Computed values

Task: estimate the r2SCAN meta-GGA result for Zr₄Pd₂N (Fd-3m).
Answer: mean atomic volume 17 Å3/atom

Q: What does DFT (PBEsol) give for HfNb₄Mo (P4/mmm)?
A: The mean atomic volume is 18 Å3/atom.

Task: estimate the r2SCAN meta-GGA result for ordered W₀.₇₅Mo₀.₂₅Os (Pmm2).
Answer: mean atomic volume 15 Å3/atom

Q: What does r²SCAN+rVV10 give for Cs2MgGeTe4 (C2/c)?
A: The mean atomic volume is 41 Å3/atom.

Task: estimate the r2SCAN meta-GGA result for LaMgPd2 (Fm-3m).
Answer: mean atomic volume 21 Å3/atom

Q: What does r2SCAN meta-GGA give for NdAu₂Al₂ (P4/nmm)?
A: The mean atomic volume is 20 Å3/atom.

Q: What does r2SCAN meta-GGA give for Sc₂Hf₅N₈ (I4/mmm)?
A: The mean atomic volume is 12 Å3/atom.

Task: estimate the r²SCAN+U result for Ni₄TaNb₄Sb₃O₂₄ (P1).
Answer: mean atomic volume 11 Å3/atom

Q: What does r2SCAN meta-GGA give for LiAlO₂ (I-42d)?
A: The mean atomic volume is 10 Å3/atom.
Measurements on LiAlO2 (P41212) find a volume of 10.43 Å³/atom (345 K, diffraction).

Q: What does HSE06 hybrid DFT give for MgBe₂S₃ (P3m1)?
A: The mean atomic volume is 17 Å3/atom.

Task: estimate the r2SCAN meta-GGA result for CaNiPb₃ (Pm-3m).
Answer: mean atomic volume 28 Å3/atom

Q: What does r2SCAN meta-GGA give for LiPd₂Be₁₃B₂ (Amm2)?
A: The mean atomic volume is 9 Å3/atom.